monoclinic Na₂BiInSe₄ (P2/m) by PBEsol -> V/N 25.2 A^3/atom
Mg4CdZnO6 (P-3m1), -1.6% uniaxial strain along [0001] by r²SCAN -> V/N 9.9 A^3/atom
tetragonal NbPd₂Al (P4/mmm) by r²SCAN -> V/N 15.1 A^3/atom
C15 ZrNi₂ by SevenNet-0 (machine-learned potential) -> V/N 14.1 A^3/atom; vs experimental value: volume 13.78 Å³/atom (diffraction)
rhombohedral NaAg₂TlCl₆ (R3) by LDA -> V/N 22.8 A^3/atom
Ti4PdAu (Cmmm) by EAM (force field) (remark: doubtful: it relaxed to a cell whose proportions differ from the given one's by over 8%) -> V/N 17.5 A^3/atom
Nb3VAu3 (P-6m2) by PBEsol (remark: not the ground state) -> V/N 17.1 A^3/atom
Ga3BN3P (P3m1) by PET-OMat-S (machine-learned potential) -> V/N 11.9 A^3/atom